Mg-Cd-Ta-Pd compound Mg3CdTa2Pd18 [I4mm]
functional: r2SCAN
cell volume per atom: 15 Å3/atom

BaSiTe3(100) surface [P-1], 11.3 Å slab
functional: r2SCAN
avg. NN distance r_NN: 2.699 angstrom
geometric slab thickness excluding atomic radii: 9.121 angstrom
closest atom–atom distance: 2.465 angstrom

Ag-Cu compound AgCu [R-3m], (11-20) slab, 4.1 Å slab
functional: EAM (force field)
surface energy σ: 1.2 J m⁻²

Ca-Mg-Pd compound CaMgPd [Pnma], (100) slab, 14.5 Å slab
functional: vdW-DF3-opt1
work function Φ: 3.9 eV

Mg-Zr-Sn compound MgZrSn [P4/nmm], (100) slab, 10.2 Å slab
functional: PBEsol
electronic DOS in a window of about ±0.2 eV centered on the Fermi energy: 0.742 states/eV per atom

α-NaHg(001) surface, 5.1 Å slab
functional: PBEsol
surface energy σ: 0.3 J m⁻²

Ga2Te5 [I4/m]
functional: HSE06
unit-cell parameter a: 8.117 angstrom
lattice parameter c: 6.922 angstrom
lab value: a = 7.913, c = 6.848 Å (X-ray diffraction)

Ba2Ag3GaSn4 [P-4m2]
functional: PBEsol
electronic DOS in a window of about ±0.4 eV centered on the Fermi energy: 0.400 states/eV per atom

InGaSSe [C2/m], Ge atom occupying a Ga lattice site (Ge_Ga), on 1 of 6 sublattice sites
functional: r2SCAN+rVV10
net spin magnetic moment per cell: 1 μ_B
largest atomic spin magnetic moment: 0.189 μ_B

bismuth bromide (BiBr3) [R-3]
functional: r2SCAN+D3(BJ)
B_0: 11 GPa

Ti-Pt-In compound Ti2Pt9In [P4/mmm], Mo atom occupying a Ti lattice site (Mo_Ti), on 1 of 4 sublattice sites
functional: TM
remark: doubtful: it includes the strain energy of another functional's geometry
substitutional energy: 2.8 eV

Rh2MnSe6 (rhodium manganese selenide) [P-1]
functional: PBEsol
cell volume per atom: 18 Å3/atom

CoPdPt2Se6 (cobalt palladium platinum selenide) [R-3]
functional: PET-OMat-S (machine-learned potential)
formation energy from the elements: -0.3 eV atom⁻¹

Ti3InO [Cmcm]
functional: r2SCAN
cell volume per atom: 15 Å3/atom

MgScRuIrZn2 [P1]
functional: r2SCAN
formation energy from the elements: -0.4 eV atom⁻¹

ZnIn2GeN4 [I-42m]
functional: r2SCAN
cell volume per atom: 13 Å3/atom

silver gallium telluride (AgGaTe2) [R3m], S atom occupying a Te lattice site (S_Te) (next to 1 Ag and 3 Ga), on 1 of 14 sublattice sites
functional: HISS
electronic DOS in a window of about ±0.4 eV centered on the Fermi energy: 0.116 states/eV per atom

Sc-Ni-Ga compound Sc6NiGa2 [P-62m], neutral Ga antisite on the Sc site (Ga_Sc) (13-fold site), relative to the pure elements, supercell of 27 atoms
functional: PBEsol
defect formation energy: 0.0 eV

ZrNbMoN3 (zirconium niobium molybdenum nitride) [P-3m1], Sn atom occupying a Mo lattice site (Sn_Mo), on 1 of 8 sublattice sites
functional: HSE06
substitutional energy: 3.0 eV

Hf3TaAl2C2 (hafnium tantalum aluminum carbide) [P3m1], neutral C interstitial (C_i), calculated in a cell of 32 atoms
functional: r2SCAN
electronic DOS in a window of about ±0.4 eV centered on the Fermi energy: 0.315 states/eV per atom

Ca-Ag-Pd-Zn compound Ca4Ag3PdZn2 [C2]
functional: PET-OMat-S (machine-learned potential)
polycrystalline shear modulus in the Voigt-Reuss-Hill approximation: 17.34 GPa
VRH-averaged elastic modulus E: 46.15 GPa
highest Gamma-point phonon wavenumber of the calculated cell: 183.7 cm-1
energy of mixing ΔE_mix (reference states: Ca2Pd2Zn and Ca2Ag2Zn, both in space group Immm): 0.515 meV/atom
ν_VRH: 0.331
longitudinal sound speed in the polycrystalline material: 3.684 km s⁻¹

Zr4GaSi (zirconium gallium silicide), (101) slab, approximately 8 Å thick, indexed in the ordered unit cell, with Cd on the outermost Ga sites
functional: optPBE-vdW
electronic DOS in a window of about ±0.2 eV centered on the Fermi energy: 1.053 states/eV per atom

MgPb4S4Se [C2/m]
functional: MACE-MPA-0 (machine-learned potential)
formation energy from the elements: -0.7 eV atom⁻¹

Sc-Ir compound Sc5Ir3 [P63/mcm], neutral H at an interstitial site (H_i), calculated in a cell of 32 atoms
functional: LDA
electronic DOS in a window of about ±0.4 eV centered on the Fermi energy: 0.773 states/eV per atom

Ir-Cu-Al compound Ir2CuAl4 [R-3m], (10-11) slab, 10.8 Å slab
functional: HSE06
work function Φ: 4.1 eV

Au5Ag2Cu [I4/mmm]
functional: HSE06
computed VBM–CBM gap: 0.0 eV

HfMoN (hafnium molybdenum nitride) [P3m1], C atom occupying a N lattice site (C_N), on 1 of 9 sublattice sites
functional: r2SCAN
unit-cell parameter a: 3.144 angstrom
lattice parameter c: 4.814 angstrom
average distance from the dopant site to its 6 nearest neighbors: 2.180 angstrom
relative change in volume per atom: 0.265 %

GaSc2Al2N5 (gallium scandium aluminum nitride) [C2/m]
functional: PET-MAD-S 1.6+D3(BJ) (machine-learned potential)
Debye temperature from elastic constants: 919.0 K

CoPt3Ni4 [C2]
functional: HSE06
computed VBM–CBM gap: 0.0 eV

SrCaNI [R-3m], (11-20) surface, 9.6 Å film
functional: PBEsol
surface energy σ: 0.6 J m⁻²

CsSnSe3 (cesium tin selenide) [P-1], (100) slab, 17.7 Å slab
functional: HSE06
computed direct band gap: 2.127 eV

Cd5SeTe4(100) surface [I-4m2], 4.5 Å slab
functional: r2SCAN
EA: 3.5 eV